Simulation summary

According to r2SCAN, In<sub>2</sub>MgSe<sub>2</sub>Te<sub>2</sub> [C2] (-1.2% equibiaxial strain in (001)) has a volume of 32.1 Å³ per atom.

At the rev-vdW-DF2 level, In2B3N4As [Imm2] (+4.5% biaxial strain in the (001) plane) (remark: doubtful: the k-mesh, or the interpolation on it, may be too coarse) shows a density of states within about 0.2 eV of the Fermi level of 0.249 states/eV per atom.

At the PBEsol level, CN<sub>4</sub>Ta<sub>3</sub>V<sub>2</sub> [P3m1] shows an energy of formation of -1.09 eV per atom.

According to r2SCAN, Be3CdCu3S7 [R3m] has an energy of formation of -0.67 eV per atom.

According to GW (G0W0@r²SCAN), Br<sub>5</sub>In<sub>2</sub>K<sub>3</sub> [I4/mmm] (-1.2% equibiaxial strain in (100)) has a theoretical smallest direct gap of 3.030 eV.

At the LAK level, HgPb<sub>4</sub>S<sub>5</sub> [I4] shows a mean electron mass of 0.27 electron masses.

At the r²SCAN+D3(BJ) level, MoS<sub>2</sub>Te<sub>2</sub>Ti [P3m1] (at the lattice parameters of ZrMoS<sub>2</sub>Te<sub>2</sub>) shows a density of states within about 0.2 eV of the Fermi level of 0.438 states/eV per atom.

At the DSH level, carbon disulphide [Cmce] shows a theoretical smallest direct gap of 5.980 eV.

At the PBEsol level, LiCdSeH [R-3m] shows a volume of 18.3 Å³ per atom.

At the r2SCAN level, Ta3WS6 [R3] (+1.6% uniaxial strain along [11-20]) shows a density of states within about 0.2 eV of the Fermi level of 0.509 states/eV per atom, an energy relative to the unstrained cell of -1.262 meV/atom and a uniaxial stress, positive in tension of -0.706 GPa.

At the r2SCAN level, AgCuHgS<sub>4</sub>Sn [I-4] shows a volume of 22.9 Å³ per atom.

At the MGGAC level, a sheet of Mo2S2SeTe (+1.6% biaxial strain in its plane) shows a hole mass (harmonic mean over directions) of 3.067 m_e.

According to HSE06+D3, C<sub>4</sub>H<sub>15</sub>B<sub>11</sub>Br<sub>6</sub>Pb [P-1] has a volume of 14.0 Å³ per atom.

At the HSE06 level, Ca<sub>4</sub>O<sub>8</sub>SiSn [Cmmm] (remark: doubtful: two programs disagree under PBEsol) shows a theoretical band gap of 5.34 eV.

According to r²SCAN+D3(BJ), TiBi4 [Ibam] has a density of states within about 0.4 eV of the Fermi level of 0.604 states/eV per atom.

At the HSE06+D3 level, 3R-tungsten disulphide shows a theoretical smallest direct gap of 2.427 eV and a hole mass (harmonic mean over directions) of 0.652 m_e. Experiment gives it a smallest direct gap of 2.06 eV (3R, 77 K, A exciton transition energy, exciton binding not added). Experiment gives WS2 (single layer, P63/mmc) a hole mass of 0.4 m_e (monolayer, film, 110 K, ARPES).

At the BEEF-vdW level, In2AlNAs2 [P-3m1] shows a density of states within about 0.2 eV of the Fermi level of 0.391 states/eV per atom.

At the PBEsol+DMFT level, Ca<sub>2</sub>N<sub>2</sub>Ni [C2/m] (under uniaxial strain of -1% in the [010] direction) shows a largest lasting moment of a d shell in the paramagnet of 0.060 μB and a largest instantaneous moment of a d shell of 1.042 μB.

At the rev-vdW-DF2 level, lead sulphide [P6<sub>3</sub>mc] shows a volume of 29.4 Å³ per atom. Experimentally, PbS (Fm-3m) has a volume of 25.98 Å³/atom (200 K, diffraction).

At the PBEsol level, Ag<sub>3</sub>Co<sub>5</sub> [P3m1] (ISPIN = 1) shows a density of states within about 0.2 eV of the Fermi level of 2.296 states/eV per atom and an energy relative to the ferromagnetic start of 269.9 meV per Co atom.

According to HSE06, LiSe<sub>2</sub>Ti [R-3m] (at the lattice parameters of LiCrSe<sub>2</sub>) has a largest spin moment on one atom of 0.887 μB.

At the r2SCAN level, Ga<sub>2</sub>Ir<sub>3</sub>Nb [P4/mmm] (at 5 GPa) shows a lattice constant a of 2.903 Å, a lattice constant c of 10.11 Å, a density of 15.76 g/cm³, a mean distance to the nearest neighbour of 2.615 Å and a mean distance from the Nb site to its 12 nearest neighbours of 2.838 Å.

At the GFN1-xTB (tight binding) level, C<sub>6</sub>GeSi<sub>7</sub> [R3m] (at 2 GPa) shows a volume of 12.9 Å³ per atom.

According to EV93, Fe<sub>6</sub>GaGe [P-6m2] (-3% equibiaxial strain in (0001)) has a reflectance at 589 nm of 61.44 %, a refractive index at 589 nm of 3.039, an extinction coefficient at 589 nm of 3.900, a refractive index at 193 nm of 1.890 and an extinction coefficient at 193 nm of 2.135.

At the PET-MAD-S 1.6 (machine-learned potential) level, Pt<sub>4</sub>SSe<sub>9</sub>Ti [P3m1] (remark: doubtful: it includes the strain energy of another functional's geometry) shows an energy of formation of -0.64 eV per atom.

According to PBEsol, uranium arsenide [P6<sub>3</sub>/mmc] (initial structure: NiAs type) has a volume of 23.4 Å³ per atom. Experimentally, UAs (Fm-3m) has a volume of 23.96 Å³/atom (diffraction).

At the PET-OMAD-S (machine-learned potential) level, C<sub>8</sub>MoSi<sub>5</sub>V<sub>2</sub> [R3m] shows a volume of 10.9 Å³ per atom.

At the r2SCAN level, AgAuIn<sub>4</sub>Yb<sub>2</sub> [Amm2] (under uniaxial strain of +1.5% in the [010] direction) shows a volume of 23.5 Å³ per atom.

According to SevenNet-0 (machine-learned potential), Au<sub>2</sub>Ta [Cmmm] has a bulk modulus of 172 GPa.

At the vdW-DF level, mercury(II) molybdate [I4<sub>1</sub>/a] shows a theoretical band gap of 1.71 eV.

According to AM05, rhombohedral AlAg$_2$NaCl$_6$ [R3] has a theoretical band gap of 2.79 eV.

At the MEAM (force field) level, Fe<sub>6</sub>Mn [C2/m] (under uniaxial strain of +3% in the [010] direction, other dimensions fixed) (remark: not the ground state) shows an energy relative to the unstrained cell of 7.651 meV/atom and a uniaxial stress, positive in tension of 6.545 GPa.